First-principles data

Formula; Symmetry; Method; Result; lab value
Zr2InS3; P-3m1; DFT-PBE; "lattice constant a 3.673 Å; lattice constant c 11.33 Å; density 4.936 g/cm³; mean distance to the nearest neighbour 2.725 Å; shortest distance from In to its first shell of neighbours 3.428 Å; longest distance from In to its first shell of neighbours 3.673 Å"; -
ZrSiO4; P-421m; DFT-PBEsol; volume 10.2 Å³/atom; ZrSiO4 (I41/amd): volume = 10.97 Å³/atom (diffraction)